At the HSE06@PBE level, the (111) surface of cubic SrF2 [Fm-3m] (16.6 Å film) shows a calculated lowest direct band-gap energy E_dir of 8.513 eV.
At the DFT (PBE) level, a Ga3PAsSb(11-20) slab [P3m1, no. 156] (8.1 Å thick film) (remark: doubtful: it includes the strain energy of another functional's geometry) shows a surface formation energy of 0.45 J/m².
According to DFT (PBE), a ZrWN2(11-20) slab [P-6m2, no. 187] (3.7 Å thick film) has an average nearest-neighbor distance ⟨dNN⟩ of 2.046 Å, a film thickness measured between the outermost atomic centers of 2.418 Å and a shortest interatomic distance of 2.039 Å.
According to DFT (PBE), a kesterite Ag2ZnSiSe4(100) slab (9.0 Å thick film) has an average nearest-neighbor distance ⟨dNN⟩ of 2.369 Å, a film thickness measured between the outermost atomic centers of 9.345 Å and a shortest interatomic distance of 2.216 Å.
According to RPBE, ZrCrRu2 [P4/mmm, no. 123] has a net magnetic moment μ of 0.57 μB per atom.
At the DFT (PBE) level, a WMo(001) slab [Imma, no. 74] (18.0 Å thick film) shows an average nearest-neighbor distance ⟨dNN⟩ of 2.708 Å, a film thickness measured between the outermost atomic centers of 15.61 Å and a shortest interatomic distance of 2.649 Å.
At the DFT (PBE) level, the Ni(Co)^0 defect in MnCoNi6 [P4/mmm, no. 123] (calculated in a cell of 32 atoms) shows a density of states within about 0.4 eV of the Fermi energy of 1.217 states/eV per atom, a degree of spin polarisation around EF of -48.60 %, a total spin magnetic moment of the cell of 35.15 Bohr magnetons and a max. atomic spin moment ms of 3.294 Bohr magnetons.
At the DFT (PBEsol) level, the (010) surface of Au2O3 [Fdd2] (12.8 Å film) shows an electron affinity (EA) of 6.32 eV.
At the DFT (PBEsol) level, a wurtzite AlAs(11-20) slab (8.0 Å thick film) shows an average nearest-neighbor distance ⟨dNN⟩ of 2.426 Å, a film thickness measured between the outermost atomic centers of 6.452 Å and a shortest interatomic distance of 2.407 Å.
At the rVV10 level, the Sc(Sb)^0 defect in ScGeSbTe4 [R3m, no. 160] (28-atom cell, chemical potentials of the pure elements) shows a formation energy E_f of -2.49 eV.
According to rev-vdW-DF2, a sheet of SnSb2Te4 [R-3m] (2 layers) has an electron affinity (EA) of 4.52 eV.
According to DFT (PBEsol), a neutral Ga vacancy (site 3 of 5) in InGa5P2As4 [P3m1] (36-atom cell) has an average outward relaxation of the first-neighbor shell around the defect of -0.573 Å and a largest displacement of a host atom of 2.102 Å.
At the PBE+D3(BJ) level, a (110) slab of TlAs (thickness ~9 Å, P replacing the outermost As atoms) shows an IP of 4.92 eV.
According to DFT (r2SCAN), the Ni(Co) defect in CoAl3 [Pm-3m, no. 221] (Ni doping level: 25%) has a density of states within about 0.4 eV of the Fermi energy of 0.363 states/eV per atom.
According to DFT (PBE), Re [P63/mmc, no. 194] has a lattice parameter a of 2.774 Å, a c-axis length of 8.949 Å, a D_calc of 20.74 g/cm3, an average nearest-neighbor distance ⟨dNN⟩ of 2.751 Å and a shortest interatomic distance of 2.751 Å. As measured, Re (hcp, P63/mmc) has a density of 21.02 g/cm³ (293 K).
At the DFT (PBE) level, the Va(O)^0 defect in cubic BaZrO3 [Pm-3m, no. 221] (calculated in a cell of 40 atoms) shows an average outward relaxation of the first-neighbor shell around the defect of 0.018 Å and a largest displacement of a host atom of 0.025 Å.
At the MACE-MPA-0 (machine-learned potential) level, Cu3AgO2 [R-3m, no. 166] shows a mean atomic volume of 14.5 Å3/atom.
At the DFT (PBEsol) level, a Si3GeSn2(100) slab [I-4m2, no. 119] (H-passivated thin film, t = 4.1 Å) shows an electron affinity (EA) of 3.49 eV.
According to DFT (r2SCAN), Ga substituting for Si in α-quartz SiO2 [P3121] (1 in 9) has a total spin magnetic moment of the cell of 1 Bohr magnetons and a max. atomic spin moment ms of 0.199 Bohr magnetons.
At the MACE-MPA-0 (machine-learned potential) level, RuRh2Al3 [P-3m1, no. 164] shows a bulk modulus B0 of 210 GPa.
According to AM05, Pb2Pd3As [R-3m, no. 166] has a density of states within about 0.4 eV of the Fermi energy of 0.439 states/eV per atom.
According to bond-order (force field), Cd4ZnTe5 [Imm2, no. 44] has a VRH shear modulus G of 17.82 GPa, an E_VRH of 46.58 GPa, a Poisson's ratio (Voigt–Reuss–Hill average) of 0.307, a polycrystalline P-wave velocity of 3.299 km s⁻¹, a shear sound speed (polycrystalline) of 1.742 km s⁻¹ and an elastic-constant Debye temperature TD of 181.5 K.
According to DFT (PBEsol), a ThCr2Si2-type BaFe2As2(100) slab (3.9 Å thick film) (remark: doubtful) has an electron affinity (EA) of 4.12 eV.
At the DFT (PBEsol) level, GeCSi6O16 [P-4, no. 81] (remark: doubtful) shows a hole effective mass (harmonic mean over directions) of 7.356 m_0.
At the vdW-DF level, an AlCu(11-20) slab [R-3m, no. 166] (8.3 Å thick film) shows a density of states within about 0.2 eV of the Fermi energy of 0.409 states/eV per atom.
At the DFT (r2SCAN) level, a neutral Nb vacancy (next to 5 C) in TiNbCN [P-6m2] (36-atom cell) shows an average outward relaxation of the first-neighbor shell around the defect of 0.039 Å and a largest displacement of a host atom of 0.078 Å.
According to PBE+D3(BJ), MoAsF [R3m, no. 160] has a mean atomic volume of 16.0 Å3/atom.
According to DFT (PBE), RbNa2BO3 [Pmmn, no. 59] has a D_calc of 3.154 g/cm3, an average nearest-neighbor distance ⟨dNN⟩ of 1.886 Å, a lattice parameter a of 5.741 Å, a lattice constant b of 6.197 Å, a c-axis length of 5.632 Å and an avg. distance from Rb to its 24 NNs of 3.329 Å. In experiments on RbNa2BO3 (Pmmn), a = 5.68, b = 6.133, c = 5.549 Å (diffraction, on the paper's own axes).
At the DFT-LDA level, CaCo2O4 [Cmcm] shows a density of states within about 0.4 eV of the Fermi energy of 0.607 states/eV per atom.
According to DFT (r2SCAN), Ru2Ni [P-3m1, no. 164] has a density of states within about 0.4 eV of the Fermi energy of 1.237 states/eV per atom.
At the DFT (PBEsol) level, the Cl(O) defect (3-fold site) in Ba2LaNbO6 [C2/m, no. 12] (1/18 substitution) shows a calculated widest band gap in the vicinity of the Fermi level of 3.144 eV and a calculated highest occupied to lowest unoccupied eigenvalue gap of 0.000 eV.
At the WC level, a 1T-PtTe2(10-10) slab (10.5 Å thick film) shows an electron work function of 4.87 eV. In the lab, PtTe2 (1T, P-3m1) shows a work function of 4.65 eV (single crystal, (001) face, ultraviolet photoelectron spectroscopy).